Calculated properties

crystal; symmetry; experiment; method; remark; result
NbO2Cl (niobium dioxide chloride); Ama2, orthorhombic; -; r²SCAN+rVV10; -; V/N 18.2 Å³ per atom
Li2CdSb; Fm-3m, cubic; -; DFT (r2SCAN); -; "current spin polarisation (positive for majority spin) 0.0 %; minimum directional plasma frequency 6.44 eV; maximum plasma frequency over all directions 6.44 eV; electron mean free path–resistivity product λρ_0 14.1 10⁻¹⁶ Ω m²; resistivity × electron MFP, best axis 14.1 10⁻¹⁶ Ω m²; resistivity–mean free path product along the least favorable axis 14.1 10⁻¹⁶ Ω m²"
NiCuAl2Si2; I-42d, tetragonal; -; DFT (r2SCAN); -; "density 4.56 g/cc; E_compound − E_competing phases -1 meV/atom; cohesive energy (E_coh) 4.52 eV atom⁻¹; density of states at the Fermi energy 0.18 per eV per atom"
MgCu2ZnGe2; P4/nmm, tetragonal; -; DFT (r2SCAN); -; electrical resistivity at 300 K 10.0 uOhm cm
K3VO4 (potassium orthovanadate); Pmn21, orthorhombic; -; DFT (r2SCAN); -; net magnetic moment μ 0.00 μ_B/atom
TiSnTe; P4/nmm; -; linear response in PBEsol; -; λ 0.15
β-tin monosulfide; -; -; r²SCAN with independent particles and vdW-DF3-opt2's gap, where absorption reaches 1 per μm; by direct transitions alone, 0.47 eV above the indirect gap; threshold energy hν for an absorption coefficient of 1 per micron 0.77 eV
SrAg4Sb2; R-3m, rhombohedral; volume = 23.19 Å³/atom (295 K, diffraction); DFT (r2SCAN); -; V/N 23.5 Å³ per atom